First-principles data

- lanthanum palladium selenide (LaPd3Se4) (Pm-3n, No. 223): r²SCAN, at 300 K with vibrations phonon-corrected volume V at 300 K from the r2SCAN meta-GGA 22.36 A^3/atom
- Tc3Ge (P63/mmc): r2SCAN (remark: the magnetic order is undecided) net magnetic moment μ 0.00 μB/atom
- Ca2Mg2(CN2)N2 (R-3m, No. 166): HSE06 V/N 13.5 A^3/atom
- CaPtO3 (Cmcm), temperature: 300: HSE06 κ_L along c at 300 K (HSE06, phonon BTE) 22.60 W/mK
- NF3·HF (Cm, No. 8): r²SCANh calculated minimum direct energy gap 8.17 eV, ρ_calc 1.92 g cm⁻³, energy relative to the most stable decomposition products 52 meV atom⁻¹
- ruthenium niobium germanide (Ru2NbGe) (Fm-3m, No. 225), (111)-oriented surface: PBEsol surface energy σ 1.71 J m-2
- sodium lanthanum antimonide (Na6LaSb3) (R-3m, No. 166), (0001)-oriented surface: r2SCAN (remark: may be polar) surface energy σ 0.40 J m-2
- gamma-C2S (Pnma, No. 62): r2SCAN V/N 13.7 A^3/atom [experiment: volume 13.72 Å³/atom (diffraction)]